Compound	Space group	Method	Remark	Result	experiment
Pd1 Ta3	Pm-3n	PBEsol	-	isotropic Poisson ratio (VRH) 0.319; polycrystalline longitudinal elastic wave velocity vl 4.679 km/s; polycrystalline transverse sound velocity 2.413 km/s; Debye temperature derived from elastic moduli 313.2 K	-
Al1 Ca2 O6 Ru1	Fm-3m	HSE06	not the ground state	isotropic Poisson ratio (VRH) 0.259; polycrystalline longitudinal elastic wave velocity vl 8.568 km/s; polycrystalline transverse sound velocity 4.883 km/s; Debye temperature derived from elastic moduli 731.2 K	-
Y6Al2O	Fm-3m	PBEsol	-	isotropic Poisson ratio (VRH) 0.242	-
Co2 Fe1 Ge1	Pm-3m	PET-OMat-S (machine-learned potential)	-	isotropic Poisson ratio (VRH) 0.320; polycrystalline longitudinal elastic wave velocity vl 5.427 km/s; polycrystalline transverse sound velocity 2.793 km/s; Debye temperature derived from elastic moduli 407.9 K	-
As3 Fe2 Ti3 Zr1	Amm2	r²SCAN	-	isotropic Poisson ratio (VRH) 0.268; polycrystalline longitudinal elastic wave velocity vl 6.002 km/s; polycrystalline transverse sound velocity 3.380 km/s; Debye temperature derived from elastic moduli 451.0 K	-
Co1 La1 Pt3 Rh1	Imma	r²SCAN	not the ground state	isotropic Poisson ratio (VRH) 0.365; polycrystalline longitudinal elastic wave velocity vl 4.124 km/s; polycrystalline transverse sound velocity 1.902 km/s; Debye temperature derived from elastic moduli 243.9 K	-
Cu4 In1 La1	F-43m	PBEsol	-	isotropic Poisson ratio (VRH) 0.324	-
Cu2CdO4	Fd-3m	SevenNet-l3i5 (machine-learned potential)	-	isotropic Poisson ratio (VRH) 0.430	-
actinium	Fm-3m	PBEsol	-	isotropic Poisson ratio (VRH) 0.237; polycrystalline longitudinal elastic wave velocity vl 2.299 km/s; polycrystalline transverse sound velocity 1.350 km/s; Debye temperature derived from elastic moduli 128.0 K	-
Co3 Fe2 Mn1 Ni4	Pmm2	PBEsol	doubtful	isotropic Poisson ratio (VRH) 0.269; polycrystalline longitudinal elastic wave velocity vl 6.425 km/s; polycrystalline transverse sound velocity 3.614 km/s; Debye temperature derived from elastic moduli 546.6 K	-
Co4 Mn1 Te6	R-3	PBEsol	not the ground state	isotropic Poisson ratio (VRH) 0.302; polycrystalline longitudinal elastic wave velocity vl 4.360 km/s; polycrystalline transverse sound velocity 2.321 km/s; Debye temperature derived from elastic moduli 291.5 K	-
Fe2CoSi	I4/mmm	PBEsol	-	isotropic Poisson ratio (VRH) 0.374; polycrystalline longitudinal elastic wave velocity vl 6.578 km/s; polycrystalline transverse sound velocity 2.952 km/s; Debye temperature derived from elastic moduli 452.9 K	-
Au4 In1 Sr1	F-43m	PBEsol	-	isotropic Poisson ratio (VRH) 0.404	-
Al1 C2 Fe2 Ga1 La4	I4/mmm	PBEsol	-	isotropic Poisson ratio (VRH) 0.299	-
Np4 O1 S3	Pm-3m	PBEsol	-	isotropic Poisson ratio (VRH) 0.263; polycrystalline longitudinal elastic wave velocity vl 4.111 km/s; polycrystalline transverse sound velocity 2.331 km/s; Debye temperature derived from elastic moduli 292.1 K	-
Al1 Cu4 Ga3 Zr4	P-43m	MACE-MPA-0 (machine-learned potential)	-	isotropic Poisson ratio (VRH) 0.291; polycrystalline longitudinal elastic wave velocity vl 4.915 km/s; polycrystalline transverse sound velocity 2.670 km/s; Debye temperature derived from elastic moduli 337.2 K	-
O8 Pd5	F-43m	MACE-MPA-0 (machine-learned potential)	-	isotropic Poisson ratio (VRH) 0.418; polycrystalline longitudinal elastic wave velocity vl 4.620 km/s; polycrystalline transverse sound velocity 1.732 km/s; Debye temperature derived from elastic moduli 246.2 K	-
Cu4 Ni1 Zr1	F-43m	HSE06	-	isotropic Poisson ratio (VRH) 0.354	-
Cu3 Ti5	Im-3m	PBEsol	-	isotropic Poisson ratio (VRH) 0.415; polycrystalline longitudinal elastic wave velocity vl 5.215 km/s; polycrystalline transverse sound velocity 1.991 km/s; Debye temperature derived from elastic moduli 276.3 K	-
La6 Ni1 Sn2	Fm-3m	PBEsol	-	isotropic Poisson ratio (VRH) 0.253; polycrystalline longitudinal elastic wave velocity vl 3.306 km/s; polycrystalline transverse sound velocity 1.901 km/s; Debye temperature derived from elastic moduli 204.0 K	-
Mn9SiGe2	P-3m1	r²SCAN	-	isotropic Poisson ratio (VRH) 0.208; polycrystalline longitudinal elastic wave velocity vl 5.658 km/s; polycrystalline transverse sound velocity 3.436 km/s; Debye temperature derived from elastic moduli 477.6 K	-
IrIn2	Fm-3m	r²SCAN	-	isotropic Poisson ratio (VRH) 0.363; polycrystalline longitudinal elastic wave velocity vl 3.918 km/s; polycrystalline transverse sound velocity 1.815 km/s; Debye temperature derived from elastic moduli 219.3 K	-
iron monosilicide	Pm-3m	PBEsol	-	isotropic Poisson ratio (VRH) 0.299; polycrystalline longitudinal elastic wave velocity vl 7.876 km/s; polycrystalline transverse sound velocity 4.220 km/s; Debye temperature derived from elastic moduli 643.9 K	FeSi (P213): Debye temperature 690 K (from elastic constants, ultrasonic elastic constants)
A15 Mo3Pt	Pm-3n	PBEsol	-	isotropic Poisson ratio (VRH) 0.351; polycrystalline longitudinal elastic wave velocity vl 5.640 km/s; polycrystalline transverse sound velocity 2.700 km/s; Debye temperature derived from elastic moduli 365.1 K	-